Calculated properties

compound; symmetry; case; measured; theory; remark; result
intermetallic Co3PdFe3; R3; -; -; revPBE; -; ΔHf 0.04 eV per atom
HfZrO4; Pmmn; -; -; HSE06@PBE; -; calculated energy band gap 6.27 eV
intermetallic Fe2Co3Au3; Pmmm; -; -; PBE; -; magnetization M 1.38 μB per atom
titanium palladium silicide (TiPdSi4); R-3m; -; -; PBEsol; -; D(E) averaged from about 0.2 eV below to about 0.2 eV above EF 0.304 states/eV per atom
La2ZnTiO6; R-3; -3% biaxial strain in the (0001) plane, other dimensions held; -; CHGNet 0.3.0 (machine-learned potential); -; "energy relative to the unstrained structure 26.43 meV/atom; mean in-plane stress (negative in compression) -12.17 GPa"
PtSi4C4Sn; R3m; -; -; rev-vdW-DF2; -; "ρ 6.360 g/cc; ⟨dNN⟩ 1.975 Å; lattice parameter along the a axis 3.093 Å; lattice parameter c 44.83 Å; average distance from the Pt site to the atoms in its nearest-neighbour shell 2.368 Å"
CsO3Cl; Pmn21; +4.5% biaxial strain in the (100) plane; -; LDA; -; "energy relative to the unstrained structure 9.625 meV/atom; mean in-plane stress (negative in compression) 1.794 GPa"
ordered Hf0.5Zr0.5GeO4; I-4; -; -; MACE-MPA-0+D3(BJ) (machine-learned potential); -; ΔHf -2.82 eV per atom
β-BFe; -; biaxial ε∥ = -2.25%, (001) plane; unstrained BFe (Pnma): saturation moment per atom = 0.56 μB (extrapolated to 0 K); PBEsol; -; magnetization M 0.57 μB per atom
Cd2ZnS3; I-4m2; -1.5% biaxial strain in the (001) plane; -; Stillinger-Weber (force field); -; "energy relative to the unstrained structure 4.150 meV/atom; mean in-plane stress (negative in compression) -1.962 GPa"
PbSSeSn; -; nanosheet; -; LAK; doubtful; IP 3.45 eV
intermetallic PtBi; P63/mmc; at the lattice parameters of MnBi; -; r²SCAN; without LO-TO splitting; highest phonon wavenumber at q = 0 (without LO–TO splitting) 103 cm⁻¹
trigonal Te; P3121; ε_[11-20] = +1.5%, uniaxial; unstrained Te (P3221): highest zone-centre phonon = 142 cm⁻¹ (Raman); MACE-MPA-0+D3(BJ) (machine-learned potential); "doubtful: it relaxed to a cell whose proportions differ from the given one's by over 8%; without LO-TO splitting"; highest phonon wavenumber at q = 0 (without LO–TO splitting) 97 cm⁻¹
ErS; F-43m; -; ErS (Fm-3m): volume = 20.15 Å³/atom (diffraction); PBE; -; volume per atom 30.1 A^3/atom
AuGaSeTe; I212121; -; -; PBEsol; -; "ρ 7.333 g/cc; ⟨dNN⟩ 2.543 Å; lattice parameter along the a axis 6.014 Å; lattice constant b 6.067 Å; lattice parameter c 11.75 Å; mean distance between the gold site and the 4 closest atoms 2.641 Å"
SiO2; P6222; -0.5% biaxial strain in the (0001) plane; unstrained SiO2 (P6222): volume = 13.23 Å³/atom (diffraction); PBEsol; -; volume per atom 13.8 A^3/atom
LaYO3; P3m1; -2.4% biaxial strain in the (0001) plane; -; rev-vdW-DF2; -; "energy relative to the unstrained structure 14.85 meV/atom; mean in-plane stress (negative in compression) -6.682 GPa"
C15 Al2Sc; -; external pressure of 10 GPa; -; r²SCAN; without LO-TO splitting; highest phonon wavenumber at q = 0 (without LO–TO splitting) 544 cm⁻¹
Ge4Si3; R3m; -; -; HSE06; -; calculated energy band gap 1.03 eV
C2SiW; P3m1; -; -; PBEsol; -; D(E) averaged from about 0.2 eV below to about 0.2 eV above EF 0.335 states/eV per atom
intermetallic Hf3Mn; P4/mmm; -; -; PET-OMat-S (machine-learned potential); -; compression modulus 113 GPa
ordered Mg0.5Zn0.5H2O2; P2/m; +2.4% biaxial strain parallel to (100), zero out-of-plane strain; -; PBE+D3(BJ); doubtful; longest H–neighbour distance in the first coordination sphere 0.974 Å
Ti3Ni2Ga6; Pmmn; -; -; PBE; -; magnetization M 0.00 μB per atom
TiWAl6; P4/mmm; -; -; PET-OMAD-S (machine-learned potential); -; "C44 91.04 GPa; Poisson's ratio from the Hill-averaged bulk and shear moduli 0.285; polycrystalline longitudinal elastic wave velocity vl 6.213 km/s; polycrystalline transverse sound velocity 3.408 km/s; θD^el 457.4 K"